First-principles data

InScO3 (R32) / PBEsol / energy of formation -2.59 eV/atom
NiAuBi3 (P21/m, monoclinic), [010]–[001] shear strain: +2.25% / HSE06 / density of states within about 0.2 eV of the Fermi level 0.364 states/eV per atom / energy relative to the unstrained cell 0.311 meV/atom / shear stress 0.212 GPa
Ca3NF3 (Pm-3m, cubic) / r2SCAN / mean electron mass 0.49 m_e
PdAgZn2 (Fm-3m, cubic) / HSE06 / calculated band gap 0.00 eV
La2ScInO6 (R-3, rhombohedral) / PBEsol / mean electron mass 2.79 m_e
ordered YSi0.5Ge0.5 (Amm2, orthorhombic) / GAM / density of states within about 0.4 eV of the Fermi level 0.497 states/eV per atom / energy of mixing from YSi and YGe in the Cmcm structure 30.16 meV/atom
Ga5AlP4As2 (P3m1, trigonal) / PBEsol / calculated smallest direct gap 0.881 eV
Ti3NbAl4 (C2, monoclinic) / MACE-MPA-0 (machine-learned potential) (remark: without LO-TO splitting) / top optical phonon 314 cm-1
ordered MgSe0.5Te0.5 (P3m1, trigonal) / PBE0 / calculated band gap 3.28 eV
ordered Cd0.5Hg0.5O (Pmmn, orthorhombic) / rVV10 / volume 14.4 Å³/atom; vs experimental value: Cd0.5Hg0.5O (C2/m): volume 15.04 Å³/atom (diffraction)
KYS2 (R-3m, rhombohedral) / PBEsol / lattice constant a 3.995 Å / density 3.186 g/cm³ / mean distance to the nearest neighbour 2.841 Å / mean distance from Y to its 6 nearest neighbours 2.738 Å; vs experimental value: a = 4.022, c = 21.85 Å (α-NaFeO2 type)
La2GaSbTe6 (Cm, monoclinic) / LDA (remark: doubtful: this method may have relaxed the cell to another structure than the given one) / volume 34.3 Å³/atom
W2MoS3Se3 (Cm, monoclinic) / rVV10 / energy of formation -0.71 eV/atom
HfSiO4 (I41/amd, tetragonal) / r2SCAN / lowest optical phonon at the zone centre (negative if imaginary) 144.4 cm⁻¹ / mean lattice thermal conductivity at 300 K 20.16 W/(m K) / lattice thermal conductivity across the c axis at 300 K 19.32 W/(m K) / lattice thermal conductivity along the c axis at 300 K 21.86 W/(m K) / mean lattice thermal conductivity at 300 K with a single isotope of each element 20.30 W/(m K); vs experimental value: thermal conductivity 13.3 W/(m K) (polycrystal, 97.6% dense, 303 K, laser flash and hot disk)
Li2MgTiSe4 (I-4, tetragonal) / PBEsol / energy of formation -1.11 eV/atom
ZrTa2Ru (P4mm, tetragonal) / HSE06 / elastic Debye temperature 338.2 K